Calculated properties

Q: What does PBEsol give for AlInAsSb (P3m1, no. 156) (remark: without LO-TO splitting)?
A: The highest zone-center phonon is 335 cm-1.

Q: What does PBEsol+D3(BJ) give for ZnB2I8 (P-3m1, no. 164) (remark: doubtful)?
A: The electron effective mass is 0.23 m_e.

Q: What does AM05 give for TlInCo4 (P-6m2, no. 187) (at 2 GPa)?
A: The density of states within about 0.2 eV of the Fermi level is 1.793 states/eV per atom, the spin polarisation near the Fermi level is -67.45 % and the largest spin moment on one atom is 1.338 μB.

Q: What does PBEsol give for Al5N4As (I-4, no. 82)?
A: The lowest optical phonon at the zone centre (negative if imaginary) is 193.0 cm⁻¹, the mean electronic relative permittivity is 6.333 and the long-wavelength refractive index (mean over directions) is 2.517.

Task: estimate the PBE result for ZrHfAl4C5 (R3m, no. 160) (+0.75% uniaxial strain along [11-20]).
Answer: density of states within about 0.4 eV of the Fermi level 0.156 states/eV per atom, energy relative to the unstrained cell 0.668 meV/atom and uniaxial stress, positive in tension 2.447 GPa

Q: What does PBE give for SnC7 (P-43m, no. 215) (on the lattice of GeC7)?
A: The mean distance to the nearest neighbour is 1.649 Å and the mean distance from the Sn site to its 4 nearest neighbours is 1.892 Å.

Experiment gives PtCu (R-3m) a = 2.7, c = 12.9 Å (L1_1 (rhombohedral, ordered)). Experiment gives PtCu (hongshiite, R-3m) a density of 15.75 g/cm³.
Task: estimate the PBE result for L11 PtCu (R-3m, no. 166).
Answer: density 15.34 g/cm³, mean distance to the nearest neighbour 2.676 Å, lattice constant a 2.735 Å, lattice constant c 12.96 Å and mean distance from the Cu site to its 12 nearest neighbours 2.706 Å

Task: estimate the PBEsol result for AlGaIn2N4 (Pm, no. 6) (+2% uniaxial strain along [001], other dimensions held).
Answer: energy relative to the unstrained cell 3.928 meV/atom and uniaxial stress, positive in tension 4.936 GPa

Q: What does PBE give for delta-ferrous selenide?
A: The density of states within about 0.2 eV of the Fermi level is 1.157 states/eV per atom, the mean Fermi velocity is 1.386 10⁵ m/s and the largest spin moment on one atom is 2.897 μB.

Q: What does MACE-MPA-0 (machine-learned potential) give for Al3Ga2P2As3 (R3m, no. 160)?
A: The lowest optical phonon at the zone centre (negative if imaginary) is 50.01 cm⁻¹.

Task: estimate the PBE+D3(BJ) result for SnHfCl8 (P2, no. 3) (-3% uniaxial strain along [100]).
Answer: energy relative to the unstrained cell 2.885 meV/atom and uniaxial stress, positive in tension -0.978 GPa

Task: estimate the r²SCAN result for Sn2Pb3O7 (Cmcm, no. 63) (remark: doubtful).
Answer: hole mass (harmonic mean over directions) 2.452 m_e

Task: estimate the PW91 result for W2Mo (Fmmm, no. 69) (remark: doubtful).
Answer: mean Fermi velocity 7.876 10⁵ m/s

Task: estimate the PBEsol result for Ga3As2Sb (Imm2) (-3% biaxial strain in the (100) plane).
Answer: volume 24 Å³/atom

Q: What does PBE give for Ti2SiGe (Pmmm, no. 47)?
A: The density of states within about 0.2 eV of the Fermi level is 0.576 states/eV per atom.

Q: What does PET-OMat-S+D3(BJ) (machine-learned potential) give for AlGa2InTe4 (P3m1, no. 156)?
A: The formation energy is -0.3 eV/atom.

Task: estimate the RPBE result for MgBaAsCl (P4/nmm, no. 129) (remark: without LO-TO splitting).
Answer: highest zone-center phonon 303 cm-1

Q: What does PBE+U give for NiRbF4 (Pmmn, no. 59)?
A: The volume is 15 Å³/atom.

Q: What does PBE+U give for K5Mn2FeO6 (I-42d)?
A: The lattice constant a is 8.691 Å and the lattice constant c is 14.21 Å.

In experiments on Tl2As2SnS6 (P-3), the optical gap is 1.68 eV (at an unstated temperature, by diffuse reflectance).
Task: estimate the HSE06@PBE result for erniggliite (Tl2As2SnS6).
Answer: calculated smallest direct gap 1.780 eV

Task: estimate the rev-vdW-DF2 result for Mo4STe7 (Cm, no. 8) (+1% biaxial strain in the (001) plane).
Answer: lattice constant a 28.88 Å, lattice constant b 3.521 Å, lattice constant c 6.012 Å, density 7.279 g/cm³, mean distance to the nearest neighbour 2.652 Å and shortest distance from Te to its first shell of neighbours 2.716 Å

Q: What does PBE0@PBE give for rhombohedral molybdenum(IV) sulfide?
A: The calculated smallest direct gap is 2.937 eV.

Task: estimate the PBEsol result for α-cristobalite GeO2 (P41212) (-0.5% uniaxial strain along [110]).
Answer: energy relative to the unstrained cell 0.089 meV/atom and uniaxial stress, positive in tension -0.157 GPa

Task: estimate the LDA result for MgSiN2 (magnesium silicon nitride) (P-6m2, no. 187).
Answer: density of states at the Fermi level 0.599 states/eV per atom and mean Fermi velocity 1.835 10⁵ m/s